tetragonal TaW4 (space group I4/m, #87) was studied in DFT-PBEsol, where its shear elastic modulus equals 138 GPa and its modulus of elasticity equals 360 GPa. In experiments on Ta0.2W0.8 (alloy, Im-3m), the Young's modulus is 321 GPa (polycrystal, powder metallurgy, read from smoothed curve).
orthorhombic KBTeO5 (space group Pna21, #33) was studied in DFT (r2SCAN), where its shear elastic modulus equals 89 GPa and its modulus of elasticity equals 216 GPa.
Within r2SCAN+rVV10, monoclinic Ba11Bi4Te5 (space group Cc, #9) is found to have a shear elastic modulus of 17 GPa and a modulus of elasticity of 43 GPa.
Within DFT (r2SCAN), HfRu2Ta3O12 (space group Cmm2) is found to have a shear elastic modulus of 88 GPa and a modulus of elasticity of 234 GPa.
orthorhombic Pt4InGe3 (space group Cmc21, #36) was studied in DFT (r2SCAN), where its shear elastic modulus equals 55 GPa and its modulus of elasticity equals 147 GPa.
Within r2SCAN+U, orthorhombic Fe2O3 (space group Pna21, #33) is found to have a shear elastic modulus of 66 GPa and a modulus of elasticity of 176 GPa. Experiment gives Fe2O3 (R-3c) a Young's modulus of 228 GPa (298 K). Experiment gives Fe2O3 (hematite, R-3c) a shear modulus of 92.8 GPa (isotropic mean value for mineral).
orthorhombic BiIn2O3F3 (space group Pbcm, #57) was studied in r2SCAN+rVV10, where its shear elastic modulus equals 34 GPa and its modulus of elasticity equals 91 GPa.
Within DFT (r2SCAN), cubic SrPt (space group Fm-3m, #225) is found to have a shear elastic modulus of 20 GPa and a modulus of elasticity of 52 GPa.